Computed values

compound; symmetry; method; computed minimum vertical band gap [eV]; experiment
barium strontium titanium oxide (BaSr3Ti4O12); #38; optB86b-vdW; 1.839; Ba0.25Sr0.75TiO3 (alloy, Pm-3m): band gap 3.4 eV (film, UV-vis spectrophotometry)